DFT results

LDA run on indium orthovanadate-V finished: volume = 10.7 Å³/atom; vs measured: InVO4 (Cmcm): volume 13.53 Å³/atom (diffraction)
r2SCAN run on MnHfO3 (R-3) finished: volume = 12.1 Å³/atom
r2SCAN run on Pd₃Te₂ (R32) finished: volume = 21.5 Å³/atom
PBEsol run on CdHgZn₂S₄ (Cm), uniaxial strain ε = -0.75% along [010] finished: volume = 21.9 Å³/atom